Pb3Cd2S3Te2 (R3m), +1.5% uniaxial strain along [1-100] | HSE06 | cell volume per atom: 27 Å3/atom
Ca2N2Cl (C2/c) | PET-MAD-S 1.6 (machine-learned potential) | cell volume per atom: 17 Å3/atom
Ba3La6CoNi2 (P-31m) | r²SCAN | cell volume per atom: 38 Å3/atom
ReNiSn (P4/nmm) | PBEsol | cell volume per atom: 16 Å3/atom
Pt3AuSn8 (R-3), under 6 GPa | PBEsol | cell volume per atom: 22 Å3/atom
Ni4CoAl5 (P4/mmm) | PBEsol | cell volume per atom: 12 Å3/atom
C13H6S12 (P-1), under 0.5 GPa | r²SCAN+D4 | cell volume per atom: 15 Å3/atom; vs experimental value: C13H6S12 (P-1) at ambient pressure: volume 15.35 Å³/atom (150 K, diffraction)
CsRbHgTe (P4/nmm) | TM | cell volume per atom: 41 Å3/atom
AgRu (Pm-3m) | AM05 | cell volume per atom: 15 Å3/atom
NaAlW2O8 (P-3m1) | MS0 | cell volume per atom: 14 Å3/atom
R-Nb2O5 (C2/m), ε_biax = +0.75% in the (100) plane | PBEsol | cell volume per atom: 14 Å3/atom; vs experimental value: unstrained Nb2O5 (C2/m): volume 14.64 Å³/atom (diffraction)
Mg2MnCdSeTe3 (Pm) | r²SCAN (remark: not the ground state) | cell volume per atom: 32 Å3/atom